* Na₂SiO₃ in Cmc2₁: DFT (PBE) E_f -2.34 eV per atom [experiment: formation enthalpy -1528 kJ/mol (crystalline state)]
* GaBr₃ in P2₁/c: MS2 E_f -0.82 eV per atom [experiment: GaBr3 (phase not stated): formation enthalpy -92.4 kcal/mol, or -1 eV/atom (298 K)]
* cubic TaN: MACE-MPA-0 (a learned potential that was trained on PBE), at its own relaxed structure and not DFT's E_f -0.85 eV per atom [experiment: TaN (hexagonal): formation enthalpy -251 kJ/mol (298 K)]
* GaCoFe₂ in F4̄3m: PET-OMat (a learned potential that was trained on PBE), at its own relaxed structure and not DFT's E_f -0.14 eV per atom
* CsCl-type AgLa: SCAN E_f -0.31 eV per atom
* zinc-blende InP in F-43m: revPBE+D3 E_f -0.15 eV per atom [experiment: formation enthalpy -88.7 kJ/mol, or -0.46 eV/atom (298 K)]
* defect stannite In₂HgTe₄: r2SCAN+D4 E_f -0.39 eV per atom
* rock-salt SnTe in Fm-3m: vdW-DF-cx E_f -0.28 eV per atom [experiment: formation enthalpy -15.04 kcal/mol]
* monoclinic MnBiO₃ in C2/c: vdW-DF2 E_f -1.65 eV per atom
* CsCl-type CoHf: r2SCAN0 E_f -0.57 eV per atom [experiment: formation enthalpy -95 kJ/mol, or -0.4923 eV/atom (experimental value quoted from Guo and Kleppa)]
* monoclinic WO₂ in P2₁/c: BEEF-vdW E_f -1.87 eV per atom [experiment: formation enthalpy -570.66 kJ/mol (298 K)]
* AlOCl in Pmmn: DFT (r2SCAN) E_f -2.63 eV per atom [experiment: formation enthalpy -794.8 kJ/mol, or -2.746 eV/atom (powder, 298 K, solution calorimetry)]
* L12 AlZr₃: revTPSS E_f -0.31 eV per atom
* Cs₂CO₃ in P2₁/c: optB86b-vdW E_f -1.89 eV per atom [experiment: formation enthalpy -1.982 eV/atom (298 K)]
* SbF₃ in Ama2: BEEF-vdW E_f -2.45 eV per atom [experiment: formation enthalpy -915.5 kJ/mol (orthorhombic, 298 K)]
* Na₂B₈O₁₃ in P2₁/c: RPBE (remark: it relaxed far from the starting structure) E_f -2.29 eV per atom [experiment: formation enthalpy -5902.8 kJ/mol (298 K)]
* ε-TeI₄: MS2 E_f -0.10 eV per atom [experiment: TeI4 (phase not stated): formation enthalpy -41.1 kJ/mol (average from literature data)]
* InAgCs₂Cl₆ double perovskite in Fm3̄m: SCAN E_f -1.68 eV per atom
* Ag3CuS2 in I41/amd: DFT (PBEsol) E_f -0.05 eV per atom
* tetragonal MoSrO₄: PBE+U E_f -2.65 eV per atom [experiment: formation enthalpy -370 kcal/mol (298 K)]
* Sn₃Zr₅ in P6₃/mcm: DFT (r2SCAN) E_f -0.63 eV per atom [experiment: formation enthalpy -569.6 kJ/mol (direct synthesis calorimetry)]
* NiLuSi₃ in Cmmm: HSEsol E_f -0.76 eV per atom
* pyrophanite (MnTiO3) in R-3: DFT (PBEsol) E_f -2.44 eV per atom [experiment: formation enthalpy -1359 kJ/mol (298 K, Kubaschewski's thermochemical tables)]
* Al₂BeO₄ in Pnma: hybrid DFT (HSE06) E_f -3.09 eV per atom [experiment: formation enthalpy -2301 kJ/mol (298 K, Kubaschewski's thermochemical tables)]